PBEsol gives MgAl$_2$O$_4$ spinel (space group Fd$\bar{3}$m) (at 3 GPa) a unit cell dimension a of 8.065 Å, a mass per unit volume of 3.603 g cm⁻³, an average distance from each atom to its closest neighbor of 1.917 Å, a shortest O–neighbor distance in the first coordination shell of 1.915 Å, a longest center-to-vertex distance in the O coordination polyhedron of 1.932 Å and a change in cell volume of -1.502 %. Experiment gives MgAl2O4 (spinel, Fd-3m) at ambient pressure a = 8.102 Å and a density of 3.6 g/cm³ (298 K).
PBEsol gives B2 RhIn a unit cell dimension a of 3.185 Å, a mass per unit volume of 11.19 g cm⁻³ and an average distance from each atom to its closest neighbor of 2.759 Å. Experimentally, RhIn (Pm-3m) has a = 3.2 Å (CsCl type (B2)).
PBEsol gives CuAu-ordered GaP$_{0.5}$As$_{0.5}$ (-1% biaxial strain in the (001) plane) a unit cell dimension a of 3.883 Å, a unit-cell parameter c of 5.598 Å, a mass per unit volume of 4.828 g cm⁻³, an average distance from each atom to its closest neighbor of 2.378 Å, a shortest As–neighbor distance in the first coordination shell of 2.424 Å and a longest center-to-vertex distance in the As coordination polyhedron of 2.424 Å.
PBEsol predicts that B1 BaS (at 1.5 GPa) has a unit cell dimension a of 6.279 Å, a mass per unit volume of 4.544 g cm⁻³, an average distance from each atom to its closest neighbor of 3.140 Å, a shortest S–neighbor distance in the first coordination shell of 3.140 Å, a longest center-to-vertex distance in the S coordination polyhedron of 3.140 Å and a change in cell volume of -2.953 %. As measured, BaS (cubic, Fm-3m) at ambient pressure has a density of 4.3 g/cm³ (293 K). As measured, BaS (rock salt, Fm-3m) at ambient pressure has a = 6.39 Å.
PBEsol predicts that AlB2-type ScB$_2$ has a unit cell dimension a of 3.129 Å, a unit-cell parameter c of 3.487 Å, a mass per unit volume of 3.739 g cm⁻³, an average distance from each atom to its closest neighbor of 2.041 Å, a shortest B–neighbor distance in the first coordination shell of 1.806 Å and a longest center-to-vertex distance in the B coordination polyhedron of 1.806 Å. Measurements on ScB2 (P6/mmm) find a = 3.15, c = 3.52 Å (diffraction) and a density of 3.67 g/cm³ (hexagonal, theoretical density).
PBEsol gives B1 KF (at 15 GPa) a unit cell dimension a of 4.883 Å, a mass per unit volume of 3.314 g cm⁻³, an average distance from each atom to its closest neighbor of 2.442 Å, a shortest K–neighbor distance in the first coordination shell of 2.442 Å, a longest center-to-vertex distance in the K coordination polyhedron of 2.442 Å and a change in cell volume of -21.43 %. In the lab, KF (Fm-3m) at ambient pressure shows a = 5.33 Å. In the lab, KF (NaCl type, Fm-3m) at ambient pressure shows a density of 2.481 g/cm³ (293 K).
PBEsol predicts that SrCd$_2$As$_2$ (space group P$\bar{3}$m1) has a unit cell dimension a of 4.442 Å, a unit-cell parameter c of 7.337 Å, a mass per unit volume of 6.124 g cm⁻³ and an average distance from each atom to its closest neighbor of 2.797 Å. In the lab, it shows a = 4.46, c = 7.42 Å.
PBEsol predicts that NaInO$_2$ (space group R$\bar{3}$m) (+1.2% biaxial strain in the (0001) plane) has a unit cell dimension a of 3.278 Å, a unit-cell parameter c of 16.27 Å, a mass per unit volume of 5.588 g cm⁻³, an average distance from each atom to its closest neighbor of 2.274 Å, a shortest O–neighbor distance in the first coordination shell of 2.215 Å and a longest center-to-vertex distance in the O coordination polyhedron of 2.453 Å. Measurements on unstrained NaInO2 (rhombohedral delafossite, R-3m) find a = 3.235 Å (hexagonal setting).
PBEsol gives zinc-blende ZnS (space group F-43m) a unit cell dimension a of 5.351 Å, a mass per unit volume of 4.224 g cm⁻³, an average distance from each atom to its closest neighbor of 2.317 Å, a shortest S–neighbor distance in the first coordination shell of 2.317 Å and a longest center-to-vertex distance in the S coordination polyhedron of 2.317 Å. In experiments on it, a = 5.41 Å (quoted from Landolt-Börnstein) and the density is 4.09 g/cm³ (sphalerite).
PBEsol gives Zr$_2$Ag (space group I4/mmm) a unit cell dimension a of 3.217 Å, a unit-cell parameter c of 11.92 Å, a mass per unit volume of 7.812 g cm⁻³, an average distance from each atom to its closest neighbor of 2.988 Å, a shortest Ag–neighbor distance in the first coordination shell of 2.988 Å and a longest center-to-vertex distance in the Ag coordination polyhedron of 3.217 Å. In experiments on it, a = 3.246, c = 12.004 Å (diffraction).
PBEsol predicts that Ca$_2$ZnN$_2$ (space group I4/mmm) (+1.6% biaxial strain in the (001) plane) has a unit cell dimension a of 3.607 Å, a unit-cell parameter c of 12.39 Å, a mass per unit volume of 3.576 g cm⁻³, an average distance from each atom to its closest neighbor of 2.034 Å, a shortest Zn–neighbor distance in the first coordination shell of 1.822 Å and a longest center-to-vertex distance in the Zn coordination polyhedron of 1.822 Å. Experimentally, unstrained Ca2ZnN2 (I4/mmm) has a = 3.583, c = 12.658 Å (powder X-ray diffraction).
PBEsol gives rock-salt AgBr (space group Fm$\bar{3}$m) a unit cell dimension a of 5.673 Å, a mass per unit volume of 6.831 g cm⁻³, an average distance from each atom to its closest neighbor of 2.836 Å, a shortest Br–neighbor distance in the first coordination shell of 2.836 Å and a longest center-to-vertex distance in the Br coordination polyhedron of 2.836 Å. Experimentally, AgBr (Fm-3m) has a = 5.767 Å (rock salt) and a density of 6.47 g/cm³ (single crystal, 293 K).
r2SCAN predicts that ordered Hf$_{0.5}$Zr$_{0.25}$Ti$_{0.25}$N (space group P4mm) has a unit cell dimension a of 3.174 Å, a unit-cell parameter c of 8.962 Å, a mass per unit volume of 10.15 g cm⁻³ and an average distance from each atom to its closest neighbor of 2.192 Å.
PBEsol gives antifluorite Rb$_2$S (space group Fm$\bar{3}$m) (at 8 GPa) a unit cell dimension a of 7.042 Å, a mass per unit volume of 3.860 g cm⁻³, an average distance from each atom to its closest neighbor of 3.049 Å, a shortest S–neighbor distance in the first coordination shell of 3.049 Å, a longest center-to-vertex distance in the S coordination polyhedron of 3.049 Å and a change in cell volume of -22.64 %. When Rb2S (Fm-3m) at ambient pressure is measured, a = 7.65 Å and the density is 2.91 g/cm³ (293 K).
PBEsol gives Cu3Au-type HfRh$_3$ a unit cell dimension a of 3.889 Å, a mass per unit volume of 13.76 g cm⁻³ and an average distance from each atom to its closest neighbor of 2.750 Å. Measurements on it find a = 3.912 Å (experimental value quoted from earlier work).
r2SCAN predicts that Hf$_3$CN$_2$ (space group P$\bar{3}$m1) has a unit cell dimension a of 3.233 Å, a unit-cell parameter c of 7.894 Å, a mass per unit volume of 13.37 g cm⁻³ and an average distance from each atom to its closest neighbor of 2.262 Å.
PBEsol predicts that MAX-phase Ti$_2$CGe has a unit cell dimension a of 3.053 Å, a unit-cell parameter c of 12.88 Å, a mass per unit volume of 5.760 g cm⁻³, an average distance from each atom to its closest neighbor of 2.258 Å, a shortest Ge–neighbor distance in the first coordination shell of 2.719 Å and a longest center-to-vertex distance in the Ge coordination polyhedron of 3.053 Å. In the lab, it shows a = 3.07, c = 12.93 Å (MAX phase) and a density of 5.64 g/cm³ (H-phase, hexagonal, X-ray).
PBEsol predicts that B$_2$AsSb (space group P$\bar{4}$m2) (at 8 GPa) has a unit cell dimension a of 3.465 Å, a unit-cell parameter c of 4.927 Å, a mass per unit volume of 6.127 g cm⁻³, an average distance from each atom to its closest neighbor of 2.098 Å, a shortest Sb–neighbor distance in the first coordination shell of 2.188 Å and a longest center-to-vertex distance in the Sb coordination polyhedron of 2.188 Å.
r2SCAN gives MoSiC$_2$ (space group P$\bar{4}$m2) a unit cell dimension a of 3.130 Å, a unit-cell parameter c of 4.793 Å, a mass per unit volume of 5.236 g cm⁻³ and an average distance from each atom to its closest neighbor of 1.940 Å.
PBEsol gives SnP$_3$ (space group R$\bar{3}$m) a unit cell dimension a of 7.389 Å, a unit-cell parameter c of 10.23 Å, a mass per unit volume of 4.357 g cm⁻³ and an average distance from each atom to its closest neighbor of 2.341 Å. In experiments on it, a = 7.378, c = 10.512 Å (diffraction) and the density is 4.1 g/cm³ (273 K).
PBEsol predicts that NaCl-type ScS (+2% biaxial strain in the (111) plane) has a unit cell dimension a of 5.181 Å, a mass per unit volume of 3.683 g cm⁻³, an average distance from each atom to its closest neighbor of 2.590 Å, a shortest S–neighbor distance in the first coordination shell of 2.590 Å, a longest center-to-vertex distance in the S coordination polyhedron of 2.590 Å and an ε$_⊥$ (normal to the (111) plane) of -2.064 %. In experiments on unstrained ScS (NaCl type, Fm-3m), a = 5.19 Å (298 K) and the density is 3.66 g/cm³ (298 K).
PBEsol predicts that maldonite (Au$_2$Bi) (at 4 GPa) has a unit cell dimension a of 7.864 Å, a mass per unit volume of 16.47 g cm⁻³, an average distance from each atom to its closest neighbor of 2.940 Å, a shortest Au–neighbor distance in the first coordination shell of 2.780 Å, a longest center-to-vertex distance in the Au coordination polyhedron of 2.780 Å and a change in cell volume of -2.934 %. In the lab, Au2Bi (maldonite (Cu2Mg type), Fd-3m) at ambient pressure shows a = 7.958 Å (298 K, X-ray diffraction). In the lab, Au2Bi (maldonite, Fd-3m) at ambient pressure shows a density of 15.5 g/cm³.
r2SCAN gives marcasite-type RuAs$_2$ (space group Pnnm) a unit cell dimension a of 5.435 Å, a b-axis lattice constant of 6.203 Å, a unit-cell parameter c of 3.001 Å, a mass per unit volume of 8.235 g cm⁻³ and an average distance from each atom to its closest neighbor of 2.456 Å. Experimentally, it has a = 5.41, b = 6.17 Å (on the paper's own axes) and a density of 8.364 g/cm³ (loellingite, 298 K).
r2SCAN predicts that nitratine (NaNO$_3$) has a unit cell dimension a of 5.066 Å, a mass per unit volume of 2.345 g cm⁻³ and an average distance from each atom to its closest neighbor of 1.480 Å. When it is measured, a = 5.07, c = 16.829 Å (nitratite) and the density is 2.26 g/cm³ (293 to 298 K).